Computed values

Q: What does rev-vdW-DF2 give for an ultrathin sheet of monoclinic ZrPtS2Se2 (Pm, No. 6) (2 layers) (remark: doubtful)?
A: The ionization potential is 6.03 eV.

Task: estimate the PBEsol result for a neutral N interstitial in TiIrO4 (Cmmm) (24-atom cell).
Answer: largest shift of a host atom 0.901 Å

Q: What does PBE give for La substituting for Ca in SrCaTi2O6 (I-42m) (1 in 4) (remark: doubtful)?
A: The net spin moment of the cell is 0.219 μB and the largest spin moment on one atom is 0.020 μB.

Q: What does r²SCAN+rVV10 give for hcp Ni(10-10) (10.6 Å film)?
A: The work function is 4.86 eV.
When Ni (fcc, Fm-3m) is measured, the work function is 5 eV (photoelectric).

Task: estimate the r2SCAN result for monoclinic Ti2CuAl3(0 1 0) (Cm, No. 8) (3.8 Å film).
Answer: density of states within about 0.2 eV of the Fermi level 1.013 states/eV per atom

Q: What does SevenNet-0 (machine-learned potential) give for monoclinic Sn6Ge8Si5C (Pm, No. 6)?
A: The longitudinal speed of sound in a polycrystal is 4.044 km/s, the transverse speed of sound in a polycrystal is 1.922 km/s and the elastic Debye temperature is 221.4 K.

Q: What does PBEsol give for anatase TiO2?
A: The volume is 11.3 Å³ per atom.
When it is measured, the volume is 12.01 Å³/atom (diffraction).

Q: What does PBEsol give for tetragonal MgHf2N3I(1 1 0) (P4/mmm, No. 123) (11.2 Å film) (remark: doubtful: it includes the strain energy of another functional's geometry)?
A: The surface energy is 0.83 J/m².

Q: What does PBE give for Cl substituting for Te (next to 4 Cd) in MgCd2Te3 (P3m1) (1 in 12) (remark: doubtful)?
A: The theoretical widest gap near the Fermi level is 0.828 eV.

Q: What does PBE give for the (11-20) surface of Cs2NaBr3 (P-3m1) (7.1 Å film)?
A: The electron affinity is 1.68 eV.

Task: estimate the PBE result for cubic CdZnIn4O8 (F-43m, No. 216).
Answer: lattice constant a 9.201 Å

Task: estimate the PBE result for monoclinic GeSiN2O (Cc, No. 9) (remark: doubtful: it includes the strain energy of another functional's geometry).
Answer: energy of formation -1.02 eV per atom